With r2SCAN, we obtain for BaSrF4 (P4/nmm) (2 + 2 superlattice) a lattice thermal conductivity at 300 K, averaged over x, y and z of 5.560 W/mK, a κ_lat ⊥ c at 300 K of 5.998 W/mK, a lattice thermal conductivity κ_L along c at 300 K of 4.685 W/mK and a direction-averaged lattice contribution to the thermal conductivity at 300 K with every element isotopically pure of 5.570 W/mK. Calculations on In₂Ga₂PSb₃ (No. 8) (pressure: 6 GPa) with B1WC yield a calculated smallest valence-to-conduction band gap at the same k-point of 1.180 eV. With PBEsol, we obtain for W₃NbRh₂ (No. 42) (remark: without LO-TO splitting) a highest optical phonon frequency at Γ of 339 1/cm. Calculations on Cd₂Zn₂STe₃ (No. 25) with r2SCANh yield a calculated energy gap of 1.66 eV. Calculations on In₂Al₂NP₃ (No. 25) (+3% axial strain along [010] at fixed cross-section) with HISS yield a calculated energy gap of 1.07 eV. With PBEsol, we obtain for CdZn₃Hg₂S₅Se (No. 8) (+3.6% biaxial strain parallel to (001), zero out-of-plane strain) an elastic strain energy of 25.51 meV/atom and an avg. in-plane stress (+ = tension) of 4.675 GPa. With r2SCAN, we obtain for TaRhNi₄ (No. 216) (+1.5% biaxial strain parallel to (001), zero out-of-plane strain) a mean NN distance of 2.469 Å, a minimum first-shell coordination distance d_min of Rh of 2.737 Å and a longest center-to-vertex distance in the Rh coordination polyhedron of 2.881 Å. Calculations on zinc-blende CdTe (F-43m) with HSE06 yield a calculated energy gap of 1.53 eV. Experimentally, it has a band gap of 1.5 eV (sphalerite, at Γ). Calculations on RhAl₃S₆ (No. 148) (uniaxially strained by +0.8% along [0001]) with LDA yield an atomic volume of 17.0 Å³/atom. With r2SCAN, we obtain for Ag2NbAsO6 (P-1) an electron effective mass of 0.70 m₀. With HISS, we obtain for Fe₂Pt (No. 65) (cell parameters taken from Fe₂Co) a density of states N(E) averaged over approximately E_F ± 0.2 eV of 0.247 states/eV per atom, a spin polarization near E_F of -14.59 % and a maximum atom-resolved spin moment of 3.281 Bohr magnetons. With SevenNet-l3i5 (machine-learned potential), we obtain for MgZn₄Se₂Te₃ (No. 119) (uniaxially strained by +2.4% along [001]) an atomic volume of 28.1 Å³/atom. With HSE06, we obtain for TiBiTe₂ (No. 187) an atomic volume of 29.3 Å³/atom. Calculations on TiAgZnAl (No. 47) with MS2 yield an atomic volume of 15.6 Å³/atom. With LDA, we obtain for HfZrSn₂S₈ (No. 12) (remark: doubtful: it includes the strain energy of another functional's geometry) an excess enthalpy over a mechanical mixture of P2/m ZrSnS₄ and P2/m HfSnS₄ of 0.168 meV/atom. With HSE06, we obtain for LiNbCoAl (No. 216) a calculated energy gap of 0.95 eV. With r2SCAN, we obtain for In₂Ga₃AsBi₄ (No. 160) (remark: doubtful: the k-mesh, or the interpolation on it, may be too coarse; metallic, and in good metals electrons carry most of the heat; the lattice part leaves out scattering by electrons, so may be too high) a lattice thermal conductivity at 300 K, averaged over x, y and z of 4.780 W/mK, a κ_lat ⊥ c at 300 K of 5.584 W/mK, a lattice thermal conductivity κ_L along c at 300 K of 3.174 W/mK and a direction-averaged lattice contribution to the thermal conductivity at 300 K with every element isotopically pure of 4.797 W/mK. Calculations on Cr₂Ni (No. 69) (cell parameters taken from Nb₂Ni) with HSE06 yield a density of states N(E) averaged over approximately E_F ± 0.2 eV of 0.773 states/eV per atom and a Fermi-surface average of v_F of 3.471 10⁵ m/s. With r2SCAN, we obtain for ZnAl₄Si (No. 141) an intrinsic resistivity at 300 K of 14.0 μΩ cm. With PBEsol, we obtain for NbMo₃ (No. 225) an intrinsic resistivity at 300 K of 5.7 μΩ cm. With LDA, we obtain for Hg₄SSeTe₂ (No. 121) an atomic volume of 30.0 Å³/atom. Calculations on strontium zincate (SrZnO₂) (No. 62) (pressure: 8 GPa) with LDA yield an atomic volume of 11.9 Å³/atom. When SrZnO2 (Pnma) at ambient pressure is measured, the volume is 13.90 Å³/atom (diffraction). Calculations on TiCoPtCu (F-43m) with PBEsol yield a density of states N(E) averaged over approximately E_F ± 0.2 eV of 0.420 states/eV per atom and a Fermi-surface average of v_F of 3.299 10⁵ m/s. With PBEsol, we obtain for BaZnGa3 (I4mm) (remark: without LO-TO splitting) a highest optical phonon frequency at Γ of 184 1/cm.